Computed values

Formula, Symmetry, System, Method, Remark, Result, lab value
HgZn2Se3, "Cc, #9", "sulfur incorporated on the selenium sublattice (site 2 of 3), sublattice concentration 1/18", DSH, -, computed max. energy gap near E_F 1.839 eV; computed energy separation between the highest filled and lowest empty states 1.839 eV, -
Ru3Pd3Al4Ga2, "C2/m, #12", -, SG4, doubtful: it includes the strain energy of another functional's geometry, mixing energy relative to RuPdGa2 and RuPdAl2 in the P4/mmm structure -1.011 meV per atom, -
MgGaAs, "C2, #5", -, LDA, doubtful: it includes the strain energy of another functional's geometry, ΔH_f -0.30 eV/atom, -
NbMnCoGa, -, "(110) surface slab, roughly 10 angstroms thick", r2SCAN, doubtful, vacuum work function 4.49 eV, -
Ta5MoIr6, "Cm, #8", intermediate pair configuration, SevenNet-0 (machine-learned potential), -, pair association energy (negative favors association) -0.173 eV, -
trigonal potassium hexahydridosilicate (11-20), -, d_slab = 7.9 Å, PBEsol, -, computed bandgap 1.21 eV, -
Ti2SnN, R3m, "(11-20) surface, 7.7 Å film", PBEsol, -, vacuum work function 3.66 eV, -
In3B2As4Sb, "P1, #1", "selenium incorporated on the arsenic sublattice (site 2 of 4), sublattice concentration 1/16", TM, -, computed energy separation between the highest filled and lowest empty states 0.000 eV, -
C16N8H48BrCl3, "P1, #1", -, HSE06, doubtful: it includes the strain energy of another functional's geometry, mixing energy relative to C4N2H12Br and C4N2H12Cl in the P21/c structure 0.112 meV per atom, -
ordered Cd0.25Zn0.75Se0.5Te0.5 (11-20), "P3m1, #156", d_slab = 4.2 Å, r2SCAN, -, computed bandgap 2.99 eV, -
Cs4TeHI, I4mm, -, HSE06, -, computed bandgap 2.95 eV, -
B2 RhIn, -, "antimony incorporated on the rhodium sublattice, sublattice concentration 1/16", PET-MAD-S 1.6 (machine-learned potential), -, substitutional energy 3.10 eV, -
BaNi4Ga6, "P-6m2, #187", "neutral hydrogen interstitial defect, vs. pure elements, 33 atoms/cell", AM05, doubtful: it includes the strain energy of another functional's geometry, ΔE_f 0.04 eV, -
fergusonite yttrium tantalate, "C2/c, #15", -, r2SCAN, -, volume 12.3 Å³/atom, YTaO4 (P2/c): volume 12.25 Å³/atom (diffraction)
ordered BaY2Se1.5S1.5, "C2/m, #12", -, SevenNet-l3i5 (machine-learned potential), -, incompressibility 63 GPa, -
Ru3Ir2, P-6m2, "Mn substituting for Ir (site 2 of 2), 8.33% Mn", HSE06, -, mean density of states in a window of roughly ±0.4 eV centred on E_F 0.672 states/eV per atom, -